| Formula | Space group | Functional | Volume [Å³/atom] | experiment |
|---|---|---|---|---|
| AgCu(NH$_{3}$)$_{4}$(SCN)$_{3}$ | C2/m | r2SCAN+rVV10 | 11.2 | volume 12.01 Å³/atom (298 K, diffraction) |
| C$_{3}$H$_{7}$NO$_{4}$ | Pna2$_{1}$ | r2SCAN+rVV10 | 8.6 | volume 9.27 Å³/atom (294 K, diffraction) |
| In$_{4}$Sn$_{3}$ | R-3m | r²SCAN | 28.6 | - |
| Mg2Au2Al3 | C2/m | r²SCAN | 18.1 | - |
| C$_{20}$H$_{8}$S$_{2}$ | P2$_{1}$/c | r2SCAN+rVV10 | 10.4 | volume 10.75 Å³/atom (173 K, diffraction) |
| Ba2InUS6 | P21/c | r2SCAN+rVV10 | 26.1 | - |
| Fr$_{2}$LiRh$_{3}$F$_{12}$ | R-3m | r²SCAN | 15.7 | - |
| Sr$_{2}$Fe(BO$_{3}$)$_{2}$ | C2/m | r2SCAN+U | 11.6 | - |